hexagonal ordered MoS1.5Se0.5 [P-6m2] by PBE+D3(BJ) → theoretical density 5.692 g/cc, mean nearest-neighbour distance 2.432 Å, unit-cell parameter a 3.179 Å, lattice parameter c 24.47 Å
monoclinic Cd2MnZnO4 [Cm] by PBE → theoretical density 5.728 g/cc, mean nearest-neighbour distance 2.058 Å, unit-cell parameter a 11.65 Å, lattice parameter b 3.443 Å, lattice parameter c 5.998 Å, angle β between the conventional lattice vectors a and c 99.54 °
CaNi4O8 [R-3m] by PBE → theoretical density 4.209 g/cc, mean nearest-neighbour distance 1.945 Å, unit-cell parameter a 5.741 Å, lattice parameter c 16.70 Å, average distance from the Ni site to its 6 nearest neighbors 1.927 Å
orthorhombic CsCu2F3 [Cmcm] by PBEsol → theoretical density 5.333 g/cc, mean nearest-neighbour distance 2.157 Å, unit-cell parameter a 5.750 Å, lattice parameter b 13.41 Å, lattice parameter c 5.118 Å, mean first-shell distance at the F site 2.149 Å
cubic MnPtAgPb [F-43m] by PBEsol → theoretical density 13.22 g/cc, mean nearest-neighbour distance 2.846 Å, unit-cell parameter a 6.572 Å, average distance from the Pb site to its 8 nearest neighbors 2.846 Å
tetragonal In2TaNbO8 [I-4m2] by LDA → theoretical density 7.313 g/cc, mean nearest-neighbour distance 1.993 Å, unit-cell parameter a 6.426 Å, lattice parameter c 6.945 Å, average distance from the In site to its 4 nearest neighbors 1.990 Å
orthorhombic TiPtSi [Pnma] by PBE → theoretical density 10.01 g/cc, mean nearest-neighbour distance 2.485 Å, unit-cell parameter a 6.374 Å, lattice parameter b 3.815 Å, lattice parameter c 7.398 Å, average distance from the Ti site to its 15 nearest neighbors 2.964 Å [experiment: a = 6.336, b = 3.802, c = 7.337 Å (powder XRD, on the paper's own axes)]
NaCl-type SnSe by PBEsol → theoretical density 6.228 g/cc, mean nearest-neighbour distance 2.976 Å, unit-cell parameter a 5.952 Å, average distance from the Sn site to its 6 nearest neighbors 2.976 Å [experiment: a = 6.02 Å (cF8); SnSe (Pnma): density 6.18 g/cm³ (theoretical (fully dense) density)]
trigonal CdMg2Bi2 [P-3m1] by r²SCAN → theoretical density 6.690 g/cc, mean nearest-neighbour distance 2.981 Å, unit-cell parameter a 4.706 Å, lattice parameter c 7.493 Å, average distance from the Cd site to its 6 nearest neighbors 3.208 Å
trigonal GeAs2CSe5 [P3m1] by rev-vdW-DF2 → theoretical density 5.638 g/cc, mean nearest-neighbour distance 2.604 Å, unit-cell parameter a 3.744 Å, lattice parameter c 15.27 Å, mean first-shell distance at the Se site 2.655 Å
monoclinic Li7NbAs4 [C2/c] by r²SCAN → theoretical density 3.286 g/cc, mean nearest-neighbour distance 2.554 Å, unit-cell parameter a 13.50 Å, lattice parameter b 6.113 Å, lattice parameter c 12.10 Å, angle β between the conventional lattice vectors a and c 116.7 °
orthorhombic NbW2HfSe8 [Pmm2] by r2SCAN+rVV10 → theoretical density 7.962 g/cc, mean nearest-neighbour distance 2.561 Å, unit-cell parameter a 3.416 Å, lattice parameter b 13.01 Å, lattice parameter c 5.966 Å, average distance from the Hf site to its 6 nearest neighbors 2.640 Å
rhombohedral PtCuOSe [R3m] by PBEsol → theoretical density 10.45 g/cc, mean nearest-neighbour distance 2.074 Å, unit-cell parameter a 3.050 Å, lattice parameter c 20.93 Å, average distance from the Cu site to its 6 nearest neighbors 2.230 Å
trigonal MoSnS2Se2 [P3m1] by rev-vdW-DF2 → theoretical density 5.643 g/cc, mean nearest-neighbour distance 2.567 Å, unit-cell parameter a 3.445 Å, lattice parameter c 12.50 Å, average distance from the Mo site to its 6 nearest neighbors 2.526 Å
trigonal PtSTe [P3m1] by PBE+D3(BJ) → theoretical density 9.761 g/cc, mean nearest-neighbour distance 2.543 Å, unit-cell parameter a 3.836 Å, lattice parameter c 4.736 Å, average distance from the Pt site to its 3 nearest neighbors 2.498 Å
Ta2In3 [P4/m] by PBEsol → theoretical density 12.02 g/cc, mean nearest-neighbour distance 2.872 Å, unit-cell parameter a 6.574 Å, lattice parameter c 4.515 Å, average distance from the In site to its 12 nearest neighbors 3.030 Å